Computed values

When SbCrF6 (R-3) is calculated with r²SCAN+rVV10, the net spin moment is 0.38 μ_B/atom. We ran DFT-r2SCAN on Li3VS2Se2 (Cmm2) and found that its mean electronic dielectric constant ε∞ is 3.277 and its mean long-wavelength refractive index is 1.810. When Hg5Se2Te3 (R3m) (+1.5% uniaxial strain along [1-100]) is calculated with DFT-r2SCAN, the atomic volume is 33.2 Å³ per atom. When TaPt (Pmma) (+2% uniaxial strain along [001]) is calculated with r²SCAN+SOC, the electronic density of states near the Fermi level (within about 0.2 eV) is 0.783 states/eV per atom, the Fermi-surface average of vF is 3.786 10⁵ m/s, the strain energy is 6.883 meV/atom and the σ (uniaxial, tension positive) is 6.624 GPa. We ran PET-OMat-S (machine-learned potential) on Nb4Pt (Fmmm) and found that its ΔEf is -0.22 eV/atom. We ran DFT-PBEsol on the Ru-Rh compound Ru2Rh (C2/c) (in the Ru2Ni lattice) and found that its electronic density of states near the Fermi level (within about 0.2 eV) is 0.765 states/eV per atom and its directionally averaged resistivity–mean free path product is 6.413 10⁻¹⁶ Ω m². When Rb2GaF5 (P4/mmm) is calculated with DFT-HSE06 (remark: without LO-TO splitting), the highest optical phonon frequency at Γ is 514 cm^-1. When palladium sulfide (Pd3S2) (R32) is calculated with HISS, the atomic volume is 17.0 Å³ per atom. When cesium cadmium phosphide (CsCd4P3) (P4/mmm) is calculated with DD-r²SCANH, the calculated smallest valence-to-conduction band gap at the same k-point is 1.175 eV. We ran WC on yttrium cobalt boride (YCo2B2) (I4/mmm) and found that its calculated bandgap is 0.00 eV. When the Ta-Co-Cu compound TaCoCu4 (F-43m) (in the TaIrCu4 lattice) is calculated with DFT-HSE06, the spin polarization around the Fermi energy is 27.27 % and the highest spin moment of any atom is 2.037 Bohr magnetons. We ran DFT-r2SCAN on Cu2ZnGeSe3Te (Cm) and found that its atomic volume is 23.1 Å³ per atom. We ran DD-r²SCANH on ordered BeS0.5Se0.5 (I-42d) (external pressure of 15 GPa) and found that its calculated bandgap is 3.88 eV. We ran DFT-HSE06 on ordered Y2In0.5Al0.5 (P-6m2) and found that its calculated bandgap is 0.00 eV. When ordered InSe0.5S0.5 (R3m) (in the Y2SeS lattice) is calculated with DFT-r2SCAN, the frequency of the lowest Γ-point optical mode (negative values denote imaginary frequencies) is 72.06 cm^-1. We ran mBEEF on Al6P3AsSb2 (P3m1) and found that its calculated smallest valence-to-conduction band gap at the same k-point is 0.684 eV. We ran MACE-MPA-0 (machine-learned potential) on NiAs-type BaO (-3% equibiaxial strain in (11-20)) (remark: without LO-TO splitting) and found that its highest optical phonon frequency at Γ is 385 cm^-1. Experiment gives unstrained BaO (Fm-3m) a highest zone-centre phonon of 146 cm⁻¹ (infrared TO mode). We ran PET-OMat-S (machine-learned potential) on CeNi2B2C (I4/mmm) and found that its frequency of the lowest Γ-point optical mode (negative values denote imaginary frequencies) is 129.1 cm^-1. We ran MACE-MPA-0 (machine-learned potential) on AuGeTaO5 (C2/c) and found that its ΔEf is -1.88 eV/atom. When strontium cadmium silicide (Sr2CdSi) (Amm2) (in the Sr2InSi lattice) is calculated with DFT-PBEsol (remark: doubtful), the electron-phonon mass enhancement parameter λ is 0.373 and the electron MFP at room temperature is 3.199 nm. When Pd6In3Ti2Ga (Cmmm) is calculated with HSE12s, the atomic volume is 16.3 Å³ per atom. We ran PET-OMat-S (machine-learned potential) on Rh3Mg2In (P4/mmm) and found that its single-crystal elastic constant C44 is 74.23 GPa, its Poisson's ratio (Voigt–Reuss–Hill average) is 0.279, its longitudinal sound velocity vl (polycrystalline) is 5.011 km s⁻¹, its transverse acoustic velocity vT in polycrystalline form is 2.776 km s⁻¹ and its Debye temperature derived from elastic moduli is 366.8 K. We ran DFT-PBEsol on magnesium indium tin oxide (MgIn2SnO6) (R3) (-0.5% [1-100] uniaxial strain) and found that its strain energy is 0.188 meV/atom and its σ (uniaxial, tension positive) is -1.004 GPa. When ordered Cd0.5Hg0.25Zn0.25S (P3m1) is calculated with MACE-MPA-0 (machine-learned potential), the K0 is 52 GPa. We ran DFT-r2SCAN on AsInO3 (Pna21) and found that its calculated bandgap is 2.73 eV. When NbSe2Br2 (P-1) is calculated with HSE06+D3(BJ) (remark: without LO-TO splitting), the highest optical phonon frequency at Γ is 361 cm^-1. We ran HISS on Ca3SiS (Imma) and found that its calculated bandgap is 1.24 eV. When ordered HgS0.25Te0.75 (R3m) is calculated with DFT-HSE06, the calculated bandgap is 0.00 eV. We ran r²SCAN+D4 on RbK2Cu3AsP (R3m) and found that its mean electronic dielectric constant ε∞ is 6.896 and its mean long-wavelength refractive index is 2.626. When BaZrAsPO8 (Cm) is calculated with DFT-r2SCAN (remark: doubtful), the directionally averaged hole effective mass (harmonic mean) is 4.313 m_e. We ran DFT-PBEsol on Pb5Te3SSe (Cm) (remark: doubtful) and found that its directionally averaged hole effective mass (harmonic mean) is 0.113 m_e. When Heusler ScCo2Sn (+3% equibiaxial strain in (001)) is calculated with MS1 (remark: doubtful), the atomic volume is 15.6 Å³ per atom. When unstrained ScCo2Sn (Fm-3m) is measured, the volume is 14.81 Å³/atom (diffraction).